{"compound": "rhombohedral AlAsGaN", "space_group": "R3m", "system": "under biaxial strain of +1.5% in the (0001) plane", "method": "GGA-PBEsol", "density of states within about 0.2 eV of the Fermi energy [states/eV per atom]": 0.141, "strain energy [meV/atom]": 4.103, "average in-plane stress (σ_xx + σ_yy)/2 (tensile > 0) [GPa]": 2.567}
{"compound": "tetragonal BaGeTi", "space_group": "P4/nmm", "system": "under biaxial strain of -1.6% in the (001) plane", "method": "GGA-PBE", "density of states within about 0.2 eV of the Fermi energy [states/eV per atom]": 1.430, "strain energy [meV/atom]": 3.942, "average in-plane stress (σ_xx + σ_yy)/2 (tensile > 0) [GPa]": -1.145}
{"compound": "tetragonal CuO", "space_group": "P42/mmc", "system": "under biaxial strain of +4.5% in the (100) plane", "method": "PBE+D2", "density of states within about 0.2 eV of the Fermi energy [states/eV per atom]": 0.565, "mean Fermi speed [10⁵ m/s]": 2.947}
{"compound": "face-centered cubic Ag", "system": "at 6 GPa", "method": "WC", "density of states within about 0.2 eV of the Fermi energy [states/eV per atom]": 0.255, "mean Fermi speed [10⁵ m/s]": 14.42}
{"compound": "rhombohedral C2Hf4N3Ti", "space_group": "R3m", "system": "+1.5% axial strain along [0001] at fixed cross-section", "method": "GGA-PBE", "density of states within about 0.2 eV of the Fermi energy [states/eV per atom]": 0.260}
{"compound": "trigonal O6ScTi2Y", "space_group": "P3m1", "system": "at 6 GPa", "method": "SCAN", "density of states within about 0.2 eV of the Fermi energy [states/eV per atom]": 0.370, "degree of spin polarisation around E_F [%]": 99.99, "maximum atom-resolved spin moment [Bohr magnetons]": 0.945}
{"compound": "monoclinic AgAu2Co", "space_group": "C2/m", "system": "ε_[100] = +0.8%, uniaxial", "method": "revPBE", "density of states within about 0.2 eV of the Fermi energy [states/eV per atom]": 0.930, "mean Fermi speed [10⁵ m/s]": 2.924, "degree of spin polarisation around E_F [%]": -70.20, "maximum atom-resolved spin moment [Bohr magnetons]": 1.806}
{"compound": "Co", "space_group": "Fm-3m", "method": "GGA-PBE", "density of states within about 0.2 eV of the Fermi energy [states/eV per atom]": 1.167, "mean Fermi speed [10⁵ m/s]": 3.760, "degree of spin polarisation around E_F [%]": -73.91, "maximum atom-resolved spin moment [Bohr magnetons]": 1.772, "measured": "Co (cubic close-packed (fcc), nanocrystalline, Fm-3m): ordered moment = 1.8 μB (film, 21.6 nm, for Co, 300 K, SQUID magnetometry)"}
{"compound": "hexagonal NiSe", "space_group": "P63/mmc", "system": "at 5 GPa", "method": "GGA-PBEsol", "density of states within about 0.2 eV of the Fermi energy [states/eV per atom]": 0.603, "mean Fermi speed [10⁵ m/s]": 4.327}
{"compound": "L12 Fe3Pt", "space_group": "Pm-3m", "system": "ε_[001] = -1%, uniaxial", "method": "TPSS", "density of states within about 0.2 eV of the Fermi energy [states/eV per atom]": 1.054, "degree of spin polarisation around E_F [%]": -50.81, "maximum atom-resolved spin moment [Bohr magnetons]": 2.638, "measured": "unstrained Fe3Pt (Pm-3m): ordered moment = 2.7 μB (for Fe)"}
{"compound": "beta-NNb2", "system": "under biaxial strain of +2.4% in the (0001) plane", "method": "r²SCAN+D3(BJ)-ATM", "density of states within about 0.2 eV of the Fermi energy [states/eV per atom]": 0.381}
{"compound": "trigonal CHfMoN", "space_group": "P3m1", "method": "rev-vdW-DF2", "density of states within about 0.2 eV of the Fermi energy [states/eV per atom]": 0.826, "mean Fermi speed [10⁵ m/s]": 2.792}
{"compound": "orthorhombic N2VW", "space_group": "Imm2", "system": "ε_[100] = -3%, uniaxial", "method": "LDA", "density of states within about 0.2 eV of the Fermi energy [states/eV per atom]": 0.489, "mean Fermi speed [10⁵ m/s]": 4.241}
{"compound": "trigonal S2Se2TiZr", "space_group": "P-3m1", "method": "PBE+D3(BJ)", "remark": "doubtful", "density of states within about 0.2 eV of the Fermi energy [states/eV per atom]": 0.237}
{"compound": "tetragonal F6HgSi", "space_group": "P4/mmm", "method": "r²SCAN+D3(BJ)", "density of states within about 0.2 eV of the Fermi energy [states/eV per atom]": 0.084}
{"compound": "tetragonal ordered GaP0.2Sb0.8", "space_group": "P4/mmm", "system": "at 4.5 GPa", "method": "r²SCAN", "remark": "doubtful", "density of states within about 0.2 eV of the Fermi energy [states/eV per atom]": 0.401}
{"compound": "hexagonal FeMoSn", "space_group": "P63/mmc", "system": "under biaxial strain of -3% in the (0001) plane", "method": "WC", "density of states within about 0.2 eV of the Fermi energy [states/eV per atom]": 0.914, "maximum atom-resolved spin moment [Bohr magnetons]": 1.802}
{"compound": "CuInO3", "space_group": "R3m", "method": "GGA-PBEsol", "density of states within about 0.2 eV of the Fermi energy [states/eV per atom]": 0.384}
{"compound": "rhombohedral C2TaW", "space_group": "R-3m", "method": "WC", "density of states within about 0.2 eV of the Fermi energy [states/eV per atom]": 0.380, "mean Fermi speed [10⁵ m/s]": 7.425}
{"compound": "NiAs-type MoN", "space_group": "P63/mmc", "system": "-1% uniaxial strain along [1-100]", "method": "RPBE", "remark": "doubtful: the k-mesh, or the interpolation on it, may be too coarse", "density of states within about 0.2 eV of the Fermi energy [states/eV per atom]": 0.477, "mean Fermi speed [10⁵ m/s]": 6.843}
{"compound": "tetragonal Bi2CrIrO6", "space_group": "P4mm", "method": "GGA-PBE", "remark": "doubtful", "density of states within about 0.2 eV of the Fermi energy [states/eV per atom]": 0.141, "degree of spin polarisation around E_F [%]": 68.21}
{"compound": "trigonal Au2Ge2Te5", "space_group": "P-3m1", "method": "LDA", "remark": "doubtful", "density of states within about 0.2 eV of the Fermi energy [states/eV per atom]": 0.433}
{"compound": "NbRu", "space_group": "P4/mmm", "method": "rSCAN", "density of states within about 0.2 eV of the Fermi energy [states/eV per atom]": 1.140, "mean Fermi speed [10⁵ m/s]": 4.741}
{"compound": "B2 YZn", "space_group": "Pm-3m", "system": "under biaxial strain of -2% in the (111) plane", "method": "r²SCAN", "density of states within about 0.2 eV of the Fermi energy [states/eV per atom]": 0.924, "mean Fermi speed [10⁵ m/s]": 3.655, "strain energy [meV/atom]": 8.598, "average in-plane stress (σ_xx + σ_yy)/2 (tensile > 0) [GPa]": -3.146}